Simulation summary

Formula  Symmetry  Method  Remark  Result  expt.
Zn₂CdS₃  Cmc2₁  r2SCAN  -  density 4.391 g/cm³; mean distance to the nearest neighbour 2.364 Å; lattice constant a 3.899 Å; lattice constant b 20.54 Å; lattice constant c 6.409 Å; mean distance from the S site to its 4 nearest neighbours 2.407 Å  -
InAuSb2  P-4m2  PBEsol  without LO-TO splitting  top optical phonon 191 cm⁻¹  -
Cu₂RbCs₃AsP  Pm  vdW-DF3-opt1  -  volume 31.2 Å³ per atom  -
SnRuCa  P4/nmm  PBEsol  without LO-TO splitting  top optical phonon 223 cm⁻¹  -
ZrTiSi2O8  I-4m2  WC  -  volume 10.4 Å³ per atom  -
ZnY4Se7  Cm  PBEsol  doubtful  mean electronic relative permittivity 9.567; long-wavelength refractive index (mean over directions) 3.093  -
InCu₂Pd  P4/mmm  PET-OMAD-S (machine-learned potential)  without LO-TO splitting  top optical phonon 210 cm⁻¹  -
Pb5C2Ge2Sn  R3m  PET-MAD-S 1.6 (machine-learned potential)  -  energy of formation 0.87 eV per atom  -
Al₇Ba₂Ge  P4̄m2  PBEsol  -  density of states within about 0.2 eV of the Fermi level 0.234 states/eV per atom  -
half-Heusler SnPdHf  -  MACE-MPA-0+D3(BJ) (machine-learned potential)  -  volume 20.9 Å³ per atom  volume = 20.83 Å³/atom (diffraction)
Rb2CsIrCl6  I4/m  PBEsol  doubtful  mean electron mass 0.88 electron masses  -
β′-ZnAu  -  r²SCAN+rVV10  -  energy of formation -0.22 eV per atom  formation enthalpy = -46.1 kJ/mol (298 K)